First-principles data

r2SCAN meta-GGA gives RuIrO4 (Cmmm) (-1.6% biaxial strain in the (010) plane) a volume of 10.3 Å³/atom.

DFT (PBE) gives Sr2ZrTiO6 (I4/m) a lowest optical phonon at the zone centre (negative if imaginary) of -38.45 cm⁻¹, a mean electronic relative permittivity of 5.339, a long-wavelength refractive index (mean over directions) of 2.311 and a birefringence (extraordinary less ordinary index) of 0.017.

RPBE predicts that CuGaAl (R-3m) has a density of states within about 0.2 eV of the Fermi level of 0.287 states/eV per atom.

DFT (PBEsol) gives BaSnGe3O9 (P-6c2) a theoretical smallest direct gap of 3.039 eV.

r2SCAN meta-GGA predicts that BaSr2Ti3O9 (P-3m1) (+1% biaxial strain in (0001), no Poisson relaxation) has an energy relative to the unstrained cell of 2.993 meV/atom and a mean in-plane stress, positive in tension of 4.312 GPa.

DFT (PBE) predicts that BaSrRu2O6 (Amm2) (+3% uniaxial strain along [100], other dimensions held) has a density of states within about 0.2 eV of the Fermi level of 0.691 states/eV per atom, a largest spin moment on one atom of 0.000 μB, an energy relative to the unstrained cell of 9.908 meV/atom and a uniaxial stress, positive in tension of 8.398 GPa.

DFT (PBEsol) predicts that Sr2Cu3O5 (Immm) has a density of states within about 0.2 eV of the Fermi level of 0.486 states/eV per atom.

GFN1-xTB (tight binding) gives AlB3N2P2 (P3m1) a volume of 12.0 Å³/atom.

DFT-LDA predicts that a sheet of Nb2MoWS8 (+1% biaxial strain in its plane) has a work function of 6.09 eV.

DFT (PBE) gives wurtzite cadmium(II) telluride (remark: without LO-TO splitting) a highest zone-center phonon frequency of 135 cm-1. In the lab, CdTe (F-43m) shows a highest zone-centre phonon of 141 cm⁻¹ (Raman scattering).

PET-OMat-S+D3(BJ) (machine-learned potential) gives HfSSe (C2/m) (+2.4% shear deformation between [010] and [100]) (remark: without LO-TO splitting) a highest zone-center phonon frequency of 310 cm-1.

RPBE gives CoAl3 (P4/mmm) a lowest optical phonon at the zone centre (negative if imaginary) of 92.27 cm⁻¹.

DFT (PBE) gives Ta3NbO10 (Pm) (+2% biaxial strain in the (001) plane) a theoretical band gap of 2.17 eV.

r2SCAN meta-GGA predicts that Ga3P2As (Imm2) (uniaxially strained by +1.2% along [001]) has a hole mass (harmonic mean over directions) of 0.190 m_e, an energy relative to the unstrained cell of 0.917 meV/atom and a uniaxial stress, positive in tension of 1.196 GPa.

r2SCAN meta-GGA gives PbZr3C2Ge2 (Cmm2) a density of states within about 0.2 eV of the Fermi level of 0.513 states/eV per atom.

rev-vdW-DF2 predicts that SnGe3Se2Te2 (Pm) (-0.5% biaxial strain in the (001) plane) has a lattice constant a of 4.458 Å, a lattice constant b of 4.108 Å, a lattice constant c of 11.70 Å, a density of 5.813 g/cm³, a mean distance to the nearest neighbour of 2.708 Å and a shortest distance from Sn to its first shell of neighbours of 2.769 Å.

PET-MAD-S 1.6 (machine-learned potential) predicts that ordered PtGe0.5Si0.5 (Pmn2_1) ((010)-plane biaxial strain: -0.75%) has an energy relative to the unstrained cell of 1.000 meV/atom and a mean in-plane stress, positive in tension of -1.425 GPa.

HSE06@PBE predicts that CdZn3S4 (P3m1) (+0.75% biaxial strain in the (10-10) plane) has a theoretical smallest direct gap of 2.433 eV. Experiment gives Cd0.25Zn0.75S (alloy, P63mc) a band gap of 3.2 eV (film, optical absorption).

PET-OMAD-S (machine-learned potential) predicts that PdPtTe2 (P-3m1) (under uniaxial strain of +2.4% in the [1-100] direction, other dimensions fixed) has an energy relative to the unstrained cell of 5.323 meV/atom and a uniaxial stress, positive in tension of 3.381 GPa.

DFT (PBEsol) predicts that Hf3TiO8 (Immm) (+1.5% uniaxial strain along [100]) has a lattice constant a of 6.370 Å, a lattice constant b of 6.690 Å, a lattice constant c of 6.702 Å, a density of 8.271 g/cm³, a mean distance to the nearest neighbour of 2.012 Å and a shortest distance from Ti to its first shell of neighbours of 1.982 Å.

r2SCAN+SOC predicts that Y3ScAu4 (Im-3m) (remark: doubtful: it includes the strain energy of another functional's geometry) has a formation energy of -0.92 eV/atom.

PBE+D3(BJ) gives TiWMo2Se6Te2 (Cm) ((100)-plane biaxial strain: +0.5%) a lattice constant a of 26.48 Å, a lattice constant b of 3.353 Å, a lattice constant c of 5.879 Å, a density of 7.517 g/cm³, a mean distance to the nearest neighbour of 2.563 Å and a shortest distance from W to its first shell of neighbours of 2.533 Å.

DFT (PBE) predicts that Nb6AsP5 (C2) (uniaxially strained by +3% along [100]) has a longest distance from As to its first shell of neighbours of 2.629 Å and a mean transverse strain of -0.663 %.

DFT (PBE) predicts that Sr3Ti2HfO9 (P4/mmm) ((001)-plane biaxial strain: +0.75%) has an energy relative to the unstrained cell of 1.450 meV/atom and a mean in-plane stress, positive in tension of 2.610 GPa.

r2SCAN meta-GGA predicts that Si5C3 (Pm) has a shortest distance from Si to its first shell of neighbours of 1.843 Å and a longest distance from Si to its first shell of neighbours of 2.764 Å.

rev-vdW-DF2 gives GaBAsP (R3m) (uniaxially strained by -0.75% along [1-100]) a theoretical smallest direct gap of 1.106 eV.

DFT (PBE) gives GaAlWO6 (P-42_1m) (+1% biaxial strain in (001), no Poisson relaxation) a mean distance to the nearest neighbour of 1.924 Å, a shortest distance from Ga to its first shell of neighbours of 1.994 Å and a longest distance from Ga to its first shell of neighbours of 2.043 Å.

PET-OMat-S (machine-learned potential) predicts that Li8TiO6 (P63cm) has a shear modulus (Hill average) of 47.97 GPa, a Young's modulus (Hill average) of 117.8 GPa, an elastic constant C11 of 131.2 GPa, an elastic constant C12 of 45.15 GPa, an elastic constant C13 of 43.80 GPa and an elastic constant C33 of 123.4 GPa.

r2SCAN meta-GGA predicts that TiNbSiGe (Pmm2) ((001)-plane biaxial strain: -1%) has a longest distance from Nb to its first shell of neighbours of 3.152 Å and a strain normal to the (001) plane of 0.825 %.

r2SCAN meta-GGA predicts that PbGe2Te3 (Immm) has a density of 6.917 g/cm³, a mean distance to the nearest neighbour of 3.003 Å, a lattice constant a of 4.337 Å, a lattice constant b of 6.189 Å, a lattice constant c of 13.15 Å and a mean distance from the Pb site to its 6 nearest neighbours of 3.183 Å.

DFT (PBE) gives Hf2ZrTi2N5 (Imm2) ((100)-plane biaxial strain: -1.6%) a theoretical band gap of 0.00 eV.

DFT (PBE) predicts that GaAl2Sb2As (P3m1) ((10-10)-plane biaxial strain: +1%) has a theoretical band gap of 0.00 eV.